DFT results

1. Gd2Y2Fe3C6 in R-3m: PBE+U formation energy 0.49 eV/atom
2. GeBi₂S₂Te₂ in I4̄m2, pressure: 8 GPa: PBE calculated band gap 0.00 eV
3. kagome LuMn₆Sn₆: PET-OMat-S (machine-learned potential) formation energy -0.15 eV/atom
4. CsKCr₄As₄ in C2/m, pressure: 1 GPa: LAK density of states within about 0.2 eV of the Fermi level 0.337 states/eV per atom
5. HfSSe in R3m, on the lattice of MoSSe: PBE+D3(BJ) density of states within about 0.2 eV of the Fermi level 0.598 states/eV per atom, mean Fermi velocity 3.145 10⁵ m/s
6. CdHgZn₃Se₅ in Imm2: PBE calculated smallest direct gap 0.384 eV
7. CdI2, sheet: PBEsol mean in-plane Young's modulus of the sheet 24.75 N/m
8. Ga3P2As in P3m1, +5.4% shear strain between [1-100] and [0001]: GFN1-xTB (tight binding) energy relative to the unstrained cell 6.748 meV/atom, shear stress 1.791 GPa
9. Nb₃C₂ in P6₃/mmc: PBEsol formation energy -0.42 eV/atom
10. Ti₃O₄Te₂ in P3̄m1: LDA (remark: doubtful: it includes the strain energy of another functional's geometry) formation energy -2.23 eV/atom
11. TaTi₃Si₄ in Pmmm: RPBE density of states within about 0.2 eV of the Fermi level 0.601 states/eV per atom
12. Fe3Co3Pd2Ni4 in Cm, +3.6% uniaxial strain along [100]: PBEsol net magnetic moment 1.36 μB/atom
13. Na₃HfF₈ in Cmcm, -4.5% equibiaxial strain in (010), other strain components zero: PBE mean distance to the nearest neighbour 2.064 Å, shortest distance from Hf to its first shell of neighbours 1.987 Å, longest distance from Hf to its first shell of neighbours 2.012 Å
14. InGa₅P₃As₃ in Cm, ε_biax = -0.75% in the (001) plane: GFN1-xTB (tight binding) volume 23.2 Å³/atom
15. ordered Ga₀.₅Al₀.₅P in P3m1, pressure: 0.5 GPa: PBE volume 20.7 Å³/atom
16. HfSn4S10 in P-3m1: HSE06@PBE calculated band gap 1.92 eV
17. SrB₆ in Pm3̄m: AM05 lowest optical phonon at the zone centre (negative if imaginary) 158.1 cm⁻¹
18. AsSb3SeTe5 in Cm: MACE-MPA-0+D3(BJ) (machine-learned potential) volume 29.3 Å³/atom
19. InMnF₄ in P4̄3m: MACE-MPA-0 (machine-learned potential) (remark: not the ground state) volume 19.0 Å³/atom
20. ZnCdHfGeO₆ in R3, ε_biax = +0.75% in the (0001) plane: PBE strain normal to the (0001) plane -0.734 %
21. InGa₄AlP₆ in Cm: PBEsol lattice constant a 20.23 Å, lattice constant b 3.885 Å, lattice constant c 6.403 Å, density 4.003 g/cm³, mean distance to the nearest neighbour 2.366 Å, β of the conventional cell 90.00 °
22. Rb₂Cs₂PBr in R3̄m: PET-MAD-S 1.6 (machine-learned potential) shear modulus (Hill average) 3.77 GPa, Young's modulus (Hill average) 9.91 GPa, elastic constant C11 16.98 GPa, elastic constant C12 8.47 GPa, elastic constant C13 6.19 GPa, elastic constant C33 9.47 GPa
23. Cs₂Fe₃CoF₁₀ in P1̄: PBE+U volume 17.2 Å³/atom
24. MgZn₄O₈ in F4̄3m: MACE-MPA-0 (machine-learned potential) (remark: without LO-TO splitting) highest zone-center phonon frequency 513 cm-1
25. ordered W₀.₅Mo₀.₅O₃ in P4/nmm, ε_biax = -1% in the (001) plane: r2SCAN lattice constant a 5.241 Å, lattice constant c 8.137 Å, density 5.583 g/cm³, mean distance to the nearest neighbour 1.802 Å, shortest distance from W to its first shell of neighbours 1.735 Å, longest distance from W to its first shell of neighbours 1.889 Å
26. B₄P₃N in P4̄3m: PBE formation energy -0.28 eV/atom
27. In3AlP2As2 in Cm, +4.5% biaxial strain in the (100) plane: LDA energy relative to the unstrained cell 41.31 meV/atom, mean in-plane stress, positive in tension 5.534 GPa
28. BiSbTe3 in R3m: PET-OMAD-S+D3(BJ) (machine-learned potential) volume 30.6 Å³/atom
29. CdSnO₂ in P4mm: MS2 (remark: doubtful: it includes the strain energy of another functional's geometry) formation energy -0.97 eV/atom
30. MnIrNiIn in F-43m: PBE net magnetic moment 1.12 μB/atom
31. Cd2SSe in P3m1: r2SCAN calculated band gap 1.20 eV
32. AgAl in P-6m2, -1.6% biaxial strain in the (0001) plane: EAM (force field) (remark: doubtful: it relaxed to a cell whose proportions differ from the given one's by over 8%) volume 16.5 Å³/atom; vs experiment: unstrained AgAl (R-3m): volume = 17.18 Å³/atom (diffraction)